* CoPt₃Ni₃, (010) slab, thickness ≈ 7 Å, indices referred to the ordered cell: DFT-r2SCAN calculated VBM–CBM gap 0.00 eV
* Pt₄Ni (I4/m, No. 87), (110) slab, film 8.6 angstroms in thickness: DFT-HSE06 calculated VBM–CBM gap 0.00 eV
* HfPd₂Sn, (110) slab, thickness ~9 Å, Zr replacing the outermost Hf atoms: DFT-r2SCAN calculated VBM–CBM gap 0.00 eV
* CsTl₂NbTe₄ (I4̄2m, No. 121): DFT-HSE06 calculated VBM–CBM gap 2.29 eV
* ZrTa₂Ir₂Ga₂ (R3̄m, No. 166), (101̄1) slab, film 3.7 angstroms in thickness: DFT-r2SCAN calculated VBM–CBM gap 0.00 eV
* Ni3Sn-type La₃Al (P6₃/mmc, No. 194), (0001) slab, film 10.7 angstroms in thickness: DFT-HSE06 calculated VBM–CBM gap 0.00 eV; vs measured: bulk La3Al (P63/mmc): band gap = 0 eV (a metal, no gap)
* Cs4NiO4 (C2/m): DFT-PBEsol calculated VBM–CBM gap 0.00 eV
* wurtzite-derived beryllium silicon nitride: rSCAN calculated VBM–CBM gap 5.82 eV
* VPt2SSe5 (Cm), sheet, 2 layers: r2SCAN+D3(BJ) calculated VBM–CBM gap 0.35 eV
* RuPdGa₂ (Fm3̄m, No. 225), (110) slab, film 10.7 angstroms in thickness: DFT-HSE06 calculated VBM–CBM gap 0.00 eV
* Cu₂CdGeS₃Te (Cm, No. 8): GW (G0W0 from r2SCAN) calculated VBM–CBM gap 0.97 eV
* Ca₂AsI (R3̄m, No. 166), (112̄0) slab, film 10.8 angstroms in thickness: DFT-HSE06 calculated VBM–CBM gap 1.81 eV
* 1T-HfS2 (P-3m1), sheet, 1 layer: rev-vdW-DF2 calculated VBM–CBM gap 1.21 eV; vs measured: bulk HfS2 (1T layered, P-3m1): band gap = 2.0 eV
* TiNb₂Ge₂ (P4/mbm, No. 127): DFT-r2SCAN calculated VBM–CBM gap 0.00 eV
* rocksalt ruthenium monohydride, (110) slab, film 9.8 angstroms in thickness: r2SCAN+SOC calculated VBM–CBM gap 0.00 eV
* Be2Si2AsP3 (C2): DFT (LDA) calculated VBM–CBM gap 0.92 eV
* Sr2Ca (I4/mmm), (110) surface, 5.8 Å film: HSE12 calculated VBM–CBM gap 0.00 eV
* ordered TiGe₀.₅Si₁.₅ (Pmm2, No. 25): DFT-HSE06 calculated VBM–CBM gap 0.00 eV
* YTi2Co2 (I4/mmm), (100) surface, 16.4 Å film: HISS calculated VBM–CBM gap 0.00 eV
* diindium sulfide (In₂S) (P31m, No. 157), (101̄0) slab, film 5.7 angstroms in thickness: DFT-HSE06 calculated VBM–CBM gap 0.72 eV
* W₃Cr₂ (P4/mmm, No. 123), (001) slab, film 7.6 angstroms in thickness: DFT-PBEsol calculated VBM–CBM gap 0.00 eV
* Mg₄Au₂In (R3̄m, No. 166): DFT-HSE06 calculated VBM–CBM gap 0.00 eV
* Cs4CdFeF8 (Cmmm): DFT-HSE06 calculated VBM–CBM gap 3.04 eV
* In2AlF6 (C2/m), (010) surface, 3.6 Å film: DFT-HSE06 calculated VBM–CBM gap 0.00 eV
* ZrTiVN₄ (Cmc2₁, No. 36): r2SCAN+D3(BJ) calculated VBM–CBM gap 0.00 eV
* RbCrSe₂ (P3̄m1, No. 164), (112̄0) slab, film 7.6 angstroms in thickness: DFT-HSE06 calculated VBM–CBM gap 1.11 eV
* Sc3Ni2Cu3 (P-62m): DFT (LDA) calculated VBM–CBM gap 0.00 eV
* tungstic oxide (WO₃) (P4/nmm, No. 129): DFT-HSE06 calculated VBM–CBM gap 1.72 eV; vs measured: WO3 (P21/c): band gap = 2.8 eV (approximate)
* Pb₃S₂Se (P2₁/m, No. 11), (100) slab, film 14.6 angstroms in thickness: HSE12s calculated VBM–CBM gap 1.16 eV
* MnAl3 (Fmmm): DFT (LDA) calculated VBM–CBM gap 0.00 eV; vs measured: MnAl3 (phase not stated): band gap = 0 eV (metallic, no gap)
* Mg₃VRh₄ (P4/mmm, No. 123): DFT-HSE06 calculated VBM–CBM gap 0.00 eV
* Y5Sc3As7P (R3m): DFT-PBEsol calculated VBM–CBM gap 0.00 eV